Simulation summary

- Ta₃As₅ (Pmmm), at 12 GPa: LDA density of states within about 0.2 eV of the Fermi level 0.513 states/eV per atom
- Mg2Sn (P63/mmc), on the lattice of Ti2Sn: RPBE (remark: doubtful) density of states within about 0.2 eV of the Fermi level 0.230 states/eV per atom
- Co2ZrSi2 (I4/mmm), +3% uniaxial strain along [001], other dimensions held: r²SCAN density of states within about 0.2 eV of the Fermi level 0.430 states/eV per atom
- Ba₂N (R-3m): GGA-PBE density of states within about 0.2 eV of the Fermi level 0.616 states/eV per atom, mean Fermi velocity 2.871 10⁵ m/s
- gamma-TiCu, -0.8% uniaxial strain along [100]: AM05 density of states within about 0.2 eV of the Fermi level 0.625 states/eV per atom, mean Fermi velocity 3.800 10⁵ m/s
- Pb (Fm-3m): AM05 density of states within about 0.2 eV of the Fermi level 0.490 states/eV per atom, mean Fermi velocity 14.31 10⁵ m/s
- delta-WN (P-6m2), +1.2% uniaxial strain along [1-100]: GGA-PBE density of states within about 0.2 eV of the Fermi level 0.532 states/eV per atom, mean Fermi velocity 6.860 10⁵ m/s, energy relative to the unstrained cell 2.497 meV/atom, uniaxial stress, positive in tension 6.163 GPa
- TiMoS₃ (P2₁/m), -0.75% biaxial strain in the (001) plane: WC density of states within about 0.2 eV of the Fermi level 0.367 states/eV per atom
- NbWTe₄, two-dimensional (2D) nanosheet, +1.5% uniaxial strain in its plane, at right angles to a shortest lattice vector: GGA-PBE density of states within about 0.2 eV of the Fermi level 0.674 states/eV per atom, energy relative to the unstrained cell 2.164 meV/atom, uniaxial stress, positive in tension 1.103 N/m
- SnSi3Ge4 (Cm), +1.5% biaxial strain in the (100) plane: GGA-PBEsol density of states within about 0.2 eV of the Fermi level 0.051 states/eV per atom, energy relative to the unstrained cell 5.051 meV/atom, mean in-plane stress, positive in tension 2.362 GPa
- CeTe (Fm-3m): SCAN (remark: doubtful: the cell isn't fully relaxed) density of states within about 0.2 eV of the Fermi level 2.969 states/eV per atom, mean Fermi velocity 1.154 10⁵ m/s, spin polarisation near the Fermi level 84.70 %, largest spin moment on one atom 1.151 μB; vs measured: ordered moment 0.3 μB (for Ce, at a low temperature)
- ZrWSe3Te (P3m1): PBE+D3(BJ) density of states within about 0.2 eV of the Fermi level 0.506 states/eV per atom, Drude plasma energy (mean over directions) 2.341 eV, Drude plasma energy (in the basal plane) 2.866 eV, resistivity times mean free path, ρλ (mean over directions) 29.23 10⁻¹⁶ Ω m², resistivity times mean free path, ρλ (in the basal plane) 19.51 10⁻¹⁶ Ω m²